DFT results

| Compound | Symmetry | System | experimental value | Functional | Remark | Result |
|---|---|---|---|---|---|---|
| hcp Au | P63/mmc | - | volume 17.77 Å³/atom (diffraction) | r2SCAN | - | cell volume per atom 17.6 Å3/atom |
| monoclinic Ga6PSb3As2 | C2 | - | - | r2SCAN | - | m_h* (harmonic average over directions) 0.078 m0; excess enthalpy over a mechanical mixture of C2 Ga6PAs5 and C2 Ga6PSb5 33.26 meV atom⁻¹ |
| tetragonal Ti2Ni2AlBi(110) surface | I-42d | 8.3 Å film | - | PBEsol | - | mean nearest-neighbour (NN) spacing 2.400 Å; film thickness t from the outermost nuclear positions 6.957 Å; minimum interatomic distance 2.334 Å |
| monoclinic HfZrS3Te | P2/m | neutral Hf vacancy (12-fold site), 24-atom cell | - | rVV10 | - | maximum host-atom displacement 0.380 Å |
| LuHf2In5 | Cmmm | - | - | r2SCAN | - | E_f -0.22 eV per atom |
| tetragonal zirconium oxide sulfide | P4/nmm | neutral Zr vacancy, 24-atom cell | - | r2SCAN+D3(BJ)-ATM | doubtful: the moment doesn't fit the electron count, so bands are partly filled on this k-mesh | net spin magnetisation per cell 0.741 μ_B; maximum local spin moment 0.419 μ_B |
| orthorhombic Sc2S3 (scandium sesquisulfide) | Fddd | (001) surface, 16.4 Å film | - | r2SCAN+D3(BJ) | - | EA 4.23 eV |
| tetragonal Li2MgTiO4(100) surface | I-4m2 | 4.0 Å film | - | PBEsol | - | surface energy γ 0.66 J/m2 |